Calculated properties

Task: estimate the BLYP result for RhAg4 [I4/m, #87] (-2.4% [001] uniaxial strain).
Answer: D(E) averaged from about 0.2 eV below to about 0.2 eV above E_F 0.499 states/eV per atom, ΔE vs. the undeformed cell 1.151 meV/atom and stress along the uniaxial loading direction (positive for tension) -0.820 GPa

Q: What does r2SCAN+D3(BJ)-ATM give for HfZrZnIn [I4/mmm, #139]?
A: The D(E) averaged from about 0.2 eV below to about 0.2 eV above E_F is 0.780 states/eV per atom.

Task: estimate the LDA result for GeV2C2Sn [P3m1, #156] (remark: doubtful: the cells may be in different spin or electronic states, so their differences needn't come from the stated change).
Answer: D(E) averaged from about 0.2 eV below to about 0.2 eV above E_F 0.911 states/eV per atom, DOS spin polarization near E_F -16.35 % and maximum atom-resolved spin moment 0.947 μB

Q: What does HSE12s+SOC give for ZnSc2Zr [P4/mmm, #123]?
A: The D(E) averaged from about 0.2 eV below to about 0.2 eV above E_F is 0.743 states/eV per atom and the average electron speed at the Fermi level is 2.685 10⁵ m/s.

Q: What does PBEsol give for WNiIrRh [I-4m2, #119]?
A: The D(E) averaged from about 0.2 eV below to about 0.2 eV above E_F is 0.898 states/eV per atom, the average electron speed at the Fermi level is 3.314 10⁵ m/s, the G_H is 149.1 GPa, the Young's modulus (Voigt–Reuss–Hill average) is 387.6 GPa, the stiffness matrix element C11 is 444.4 GPa and the stiffness matrix element C12 is 250.1 GPa.

Task: estimate the HSE06 result for Ru3AuAl4 [Pmmm, #47].
Answer: D(E) averaged from about 0.2 eV below to about 0.2 eV above E_F 0.155 states/eV per atom

Task: estimate the HSE06 result for Cd3IrAu2 [P4/mmm, #123].
Answer: D(E) averaged from about 0.2 eV below to about 0.2 eV above E_F 0.242 states/eV per atom

When Co (P63/mmc) is measured, the ordered moment is 1.71 μB (powder, for Co).
Q: What does mBEEF give for hcp cobalt [P63/mmc, #194]?
A: The D(E) averaged from about 0.2 eV below to about 0.2 eV above E_F is 0.806 states/eV per atom, the DOS spin polarization near E_F is -68.70 % and the maximum atom-resolved spin moment is 1.758 μB.